Calculated properties

As1 Ga2 Te1 in P-3m1 by HSE06 → calculated VBM–CBM gap 0.9 eV
Hf3 Pt3 Sb4 in I-43d by HSEsol → calculated VBM–CBM gap 1.2 eV
Be2 Po1 Te1 in Pmc21 by HSE06 with spin-orbit coupling → calculated VBM–CBM gap 1.8 eV
Na2Ge2O5 (sodium digermanate) in P21/c by HSE06 → calculated VBM–CBM gap 4.9 eV
NaLiSc2Hf4S12 in C2/m by r²SCANh → calculated VBM–CBM gap 2.3 eV
PbY8Ta3O21 in C2, start: r²SCAN by GW (G0W0 from r²SCAN) → calculated VBM–CBM gap 2.5 eV
PbCdS2 in R-3m by r²SCAN+rVV10 → calculated VBM–CBM gap 1.1 eV
ordered BSe0.5S0.5 in P2/m by HSE06+D3 → calculated VBM–CBM gap 2.5 eV
WSi2 (tungsten silicide) in C2/m by PBEsol → calculated VBM–CBM gap 0.0 eV [observed: WSi2 (hexagonal, P6222): band gap = 0.4 eV (film, resistivity vs temperature)]
As1 Rh1 Sr1 in P213 by HSE06 → calculated VBM–CBM gap 0.0 eV
Al7 As16 Ga8 Y1 in I-42m by HSE06 → calculated VBM–CBM gap 1.7 eV
Ru4GaGe3 in Im-3m by r2SCAN → calculated VBM–CBM gap 0.0 eV
TlVO3 (thallium(I) metavanadate) in Pbcm by r2SCAN → calculated VBM–CBM gap 3.1 eV
As1 Cs1 S2 Y2 in P-3m1 by HSE06 → calculated VBM–CBM gap 1.3 eV
Ba6 Lu2 O18 Ta3 Tl1 in I4/m by HSEsol → calculated VBM–CBM gap 4.4 eV
Lu8 O21 Si4 in P1 by DD-r²SCANH with spin-orbit coupling → calculated VBM–CBM gap 7.6 eV
Cs1 Cu1 Hf1 Se3 in P21/m by HSE06 → calculated VBM–CBM gap 1.1 eV [observed: Cs1 Cu1 Hf1 Se3 (Cmcm): band gap = 1.2 eV (powder, diffuse reflectance)]
Ag2 Ge1 Hg1 S3 Se1 in Cm by HSE06 → calculated VBM–CBM gap 1.1 eV
Rh12Pt2As7 in R-3 by r2SCAN → calculated VBM–CBM gap 0.0 eV
Rb1 Sc1 Te2 in R-3m by r²SCANh → calculated VBM–CBM gap 1.7 eV
Gd16 O25 in R3 by HSE06 → calculated VBM–CBM gap 0.2 eV
BiAlF6 in R-3 by HSE06 → calculated VBM–CBM gap 7.1 eV
NaGaS2 in C2 by r²SCAN+rVV10 → calculated VBM–CBM gap 3.1 eV
Ge1 Hg1 S4 Zn1 in I-4 by HSE06+D3 → calculated VBM–CBM gap 2.6 eV
Sr12BiTa7O32 in P1 by HSE06 → calculated VBM–CBM gap 3.7 eV
Au2 S4 Si1 Zn1 in P-42c by HSE06 → calculated VBM–CBM gap 3.8 eV
Cu1 Mo1 O8 Te1 V1 in P-1 by HSE06 → calculated VBM–CBM gap 1.9 eV
Li4 S5 Zn3 in R3m by HSE06 → calculated VBM–CBM gap 3.4 eV
FeSe2 (iron diselenide) in Pbca by HSE06 → calculated VBM–CBM gap 2.1 eV [observed: FeSe2 (orthorhombic, Pnnm): band gap = 1.0 eV]
As3 Cs5 O10 in C2/c by HSE06 → calculated VBM–CBM gap 5.4 eV
defect chalcopyrite mercury gallium sulfide by DD-r²SCANH with spin-orbit coupling → calculated VBM–CBM gap 3.0 eV [observed: band gap = 2.84 eV (single crystal, photoelectric measurements)]
Cu1 S3 Ta1 in Pnma by HSE06 → calculated VBM–CBM gap 1.1 eV [observed: band gap = 1.24 eV (photoluminescence)]